DFT results

r2SCAN run on Ba2Mg12Zn7 (space group #174) finished: volume = 23 Å^3/atom
r2SCAN run on Zr5Sn3P (space group #193) finished: volume = 21 Å^3/atom
r2SCAN run on GdHfB4 (space group #191) finished: volume = 11 Å^3/atom
r2SCAN run on CaIrCu (space group Imma) finished: volume = 17 Å^3/atom
r2SCAN run on Ta8Sn (space group C2/m) finished: volume = 18 Å^3/atom
r2SCAN+rVV10 run on CuUF6 (space group R-3) finished: volume = 14 Å^3/atom
r2SCAN run on Rb2Au17 (space group #166) finished: volume = 20 Å^3/atom
r2SCAN+rVV10 run on Ti4PdZn (space group #123) finished: volume = 16 Å^3/atom
r2SCAN run on Zr8C4O3 (space group R-3m) finished: volume = 13 Å^3/atom
r2SCAN run on GdNiSb2 (space group #129) finished: volume = 23 Å^3/atom
r2SCAN run on Hf3CS3 (space group #11) finished: volume = 18 Å^3/atom
r2SCAN+rVV10 run on Sr3As4 (space group #43) finished: volume = 28 Å^3/atom; vs measured: volume 28.30 Å³/atom (diffraction)
r2SCAN run on Sc3Ge (space group P42/n) finished: volume = 22 Å^3/atom
HSE06 run on Mg2ZnTe3 (space group Cc) finished: volume = 32 Å^3/atom
r2SCAN run on Pr5Eu (space group #65) finished: volume = 38 Å^3/atom
r2SCAN run on Na2CN2 (disodium cyanamide) (space group #12) finished: volume = 13 Å^3/atom
r2SCAN+D4 run on GaSiSe (space group #166) finished: volume = 23 Å^3/atom
r2SCAN+U run on ZnMn23F48 (space group #1) finished: volume = 13 Å^3/atom
r2SCAN run on ZrTa2N4 (space group #63) finished: volume = 11 Å^3/atom
r2SCAN run on Gd3TlO (space group Pm-3m) finished: volume = 23 Å^3/atom
r2SCAN+rVV10 run on LiAlSe2 (lithium aluminum selenide) (space group #33) finished: volume = 23 Å^3/atom
r2SCAN run on YNiBiO (space group #129) finished: volume = 19 Å^3/atom
r2SCAN run on Ba2Y2O5 (space group #12) finished: volume = 17 Å^3/atom
r2SCAN+rVV10 run on Ag3TeS (space group #14) finished: volume = 22 Å^3/atom
r2SCAN+rVV10 run on Mg2Ga2O5 (space group #46) finished: volume = 10 Å^3/atom
r2SCAN run on Fe5Ga3Ge2 (space group #12) finished: volume = 13 Å^3/atom
r2SCAN+U run on BaSr15Cu8O24 (space group C2) finished: volume = 15 Å^3/atom
r2SCAN run on VPd6Au (space group Fm-3m) finished: volume = 15 Å^3/atom
r2SCAN+rVV10 run on Y2SnTe (space group I41/amd) finished: volume = 30 Å^3/atom
r2SCANh run on Cu16Al16PoSe16S15 (space group #5) finished: volume = 20 Å^3/atom
r2SCAN run on CaMg3Zn12S16 (space group I-43m) finished: volume = 21 Å^3/atom
r2SCAN run on Sc16Co24Ir7Ag (space group C2/m) finished: volume = 14 Å^3/atom